Calculated properties

Within HSE06, Cs<sub>3</sub>Eu<sub>4</sub>KMo<sub>8</sub>O<sub>32</sub> [P1, no. 1] is found to have an energy of formation of -2.31 eV/atom.
Within r²SCAN+rVV10, As<sub>2</sub>Pt<sub>2</sub>Sr (2 1 -2) [P2<sub>1</sub>/c, no. 14] is found to have a surface energy of 0.97 J/m2.
Measurements on CuNdS3Sr (Pnma) find a band gap of 1.94 eV (powder, diffuse reflectance). CuNdS<sub>3</sub>Sr [Pnma, no. 62] was studied in HSE06 (remark: 4f levels left out), where its calculated least direct gap equals 2.11 eV and its calculated band gap with spin-orbit coupling equals 2.10 eV.
Within r2SCAN, AuP<sub>3</sub>Pr<sub>2</sub> [Pnma, no. 62] (remark: 4f moments left out) is found to have a net moment of 0.00 μB/atom.
Within r2SCAN, TiAl2Si [I4/mmm] is found to have a net moment of 0.00 μB/atom.
Within r2SCAN, CeNiGe [P63/mmc] is found to have a bulk modulus of 94 GPa.
Ba2Ga2O5 [Pbca] (compare: mixture) was studied in PBEsol against the same mixture relaxed again, where its energy in PBEsol above the mixture of its competing phases equals 25 meV per atom.
Within RPBE, Li<sub>2</sub>Sr<sub>2</sub>Zn<sub>15</sub> [R-3m, no. 166] (remark: +0.40 eV on another face) is found to have an adsorption energy of N by RPBE of 0.03 eV.
Within r2SCAN, InPt<sub>2</sub>Sc [Fm-3m, no. 225] is found to have a volume of 17.5 Å³/atom.
Within r²SCAN+rVV10, CdCl<sub>3</sub>H [P2<sub>1</sub>/m, no. 11] is found to have a bulk modulus of 18 GPa.
NiRh<sub>2</sub>Ti (1 0 1) [P4/mmm, no. 123] was studied in r2SCAN, where its surface energy equals 2.51 J/m2.
Within r2SCAN, the cerium zinc germanide CeZnGe2 [I4/mmm, tetragonal] is found to have a shear modulus of 40 GPa and a Young's modulus of 99 GPa.